CaPd5Si2 (Immm) | r²SCAN (remark: metallic, and in good metals electrons carry most of the heat) | Wiedemann–Franz electronic thermal conductivity at room temperature 42 W/(m K) | ratio of bulk to shear moduli (K/G) 2.53 | longitudinal sound velocity 4.98 km/s | vt 2.53 km/s | vm 2.84 km/s | Debye temperature 332 K | lower limit of lattice thermal conductivity 0.86 W/(m K)
EuNi9Ge4 (I4/mcm) | r²SCAN | avg. Bader vol. (Eu) 18.0 Å³ | avg. Bader vol. (Ni) 11.9 Å³ | avg. Bader vol. (Ge) 14.2 Å³
AgZnIrF6 (P-31c) | r²SCAN | in-plane (ab) hole effective mass 7.6 m_e | c-axis hole mass mh,c 5.4 m_e
Lu4Zr3O12 (No. 2) | r²SCAN | dE_g/dP 0.7 meV/GPa | computed bandgap volume deformation potential αV -0.12 eV | computed volume deformation potential of the minimum direct band gap -0.15 eV | B 174 GPa
ordered Zr1.5Ti0.5Sn (No. 72) | r²SCAN | Zr 4d orbital occupancy per atom 3.1 | occupied Zr 4d band center relative to the Fermi level -1.55 eV | Ti 3d orbital occupancy per atom 2.9 | occupied Ti 3d band center relative to the Fermi level -1.24 eV | Sn 5s orbital occupancy per atom 1.3 | occupied Sn 5s band center relative to the Fermi level -7.88 eV
CuAl (No. 187) | r²SCAN | colour parameter L* 86 | redness (a*) 0.00 | b* -1 | CIELAB chroma 2
La2Ag4Zn3Al (P-4m2) | r²SCAN | bulk modulus 77 GPa
Zr2Rh5Ge (No. 55) | r²SCAN | ε2 at 3 eV excluding the intraband (Drude) term 23 | ε2 at 5 eV excluding the intraband (Drude) term 12
NaCaF3 (No. 62) | r²SCAN | CBM effective mass 0.58 m_e
BaAg8S5 (No. 11) | r²SCAN | cell volume per atom 21 Å³/atom; vs lab value: volume = 20.58 Å³/atom (diffraction)
Cd2(SO4)(OH)2 (P21/c) | r²SCAN | main component Vzz of the EFG tensor at S -0.63 ×10²¹ V/m² | asymmetry parameter of the electric field gradient at S 0.57 | S quadrupolar coupling constant CQ (absolute value) 1.06 MHz | highest pure quadrupole resonance frequency of sulfur 0.556 MHz
SrY4Te6 (No. 63) | r2SCAN+rVV10 | main component Vzz of the EFG tensor at Sr 5.33 ×10²¹ V/m² | asymmetry parameter of the electric field gradient at Sr 0.42 | Sr quadrupolar coupling constant CQ (absolute value) 39.3 MHz | highest pure quadrupole resonance frequency of strontium 6.46 MHz